Simulation summary

crystal, symmetry, system, theory, result, experiment
CuAu-ordered CuInS2, "P-4m2, No. 115", under uniaxial strain of +1% in the [110] direction, HSE06, lattice constant a 3.954 Å; lattice constant c 5.495 Å; density 4.687 g/cm³; mean distance to the nearest neighbour 2.375 Å; shortest distance from S to its first shell of neighbours 2.341 Å; longest distance from S to its first shell of neighbours 2.478 Å, "unstrained CuInS2 (chalcopyrite, I-42d): density = 4.75 g/cm³; unstrained CuInS2 (P-4m2): a = 3.932, c = 5.498 Å (single crystal, single-crystal X-ray diffraction)"
Cs2ScCl5, "P4/mmm, No. 123", -, HSE12s, volume 36.3 Å³ per atom, -
MgHfN2, "I4_1/amd, No. 141", -, TASK, calculated smallest direct gap 1.730 eV, -
HoY2O4I, P4/mmm, -, HSE06, largest spin moment on one atom 3.933 μB, -